First-principles data

When RbCoF3 in Pm-3m is calculated with r²SCAN+D3, the spin moment of Co is 2.59 μB. Experimentally, RbCoF3 (phase not stated) has an ordered moment of 3 μB (for Co, 4.2 K).
We ran PBEsol on cochromite (CoCr2O4) and found that its spin moment of Co is 2.15 μB and its spin moment of Cr is 2.23 μB.
When LuCoC2 in Amm2 is calculated with PBE0, the spin moment of Co is 0.00 μB.
When trogtalite (CoSe2) is calculated with PBEsol, the spin moment of Co is 0.00 μB.
When beta-CoAl is calculated with revTPSS, the spin moment of Co is 0.00 μB.
When Co2B in I4/mcm is calculated with r2SCAN, the spin moment of Co is 1.44 μB. As measured, it has an ordered moment of 0.764 μB (for Co, saturation magnetization).
When CoS2 in Pa-3 is calculated with PBE+D3, the spin moment of Co is 0.85 μB. Measurements on CoS2 (Pa-3) find an ordered moment of 0.85 μB (for Co, neutron diffraction).
When shandite-type Co3Sn2S2 is calculated with MS2, the spin moment of Co is 0.42 μB. When it is measured, the ordered moment is 0.269 μB (rhombohedral shandite-type kagome, for Co, 2 K, neutron powder diffraction).
We ran vdW-DF3-opt2 on Na7Co2O6 in C2/c and found that its spin moment of Co is 2.34 μB and its spin moment of O is 0.27 μB.
We ran OFR2 on B20 CoSi in P2_13 and found that its spin moment of Co is 0.00 μB.
When brownmillerite-type Sr2Co2O5 in Ima2 is calculated with LAK, the spin moment of Co is 2.81 μB and the spin moment of O is 0.32 μB. Measurements on it find an ordered moment of 3.12 μB (for Co, give or take 0.13, the larger of two, on the octahedral site, at 10 K, by neutron diffraction, on a powder).
We ran BEEF-vdW on Heusler Co2TiSi and found that its spin moment of Co is 1.06 μB and its spin moment of Ti is 0.04 μB.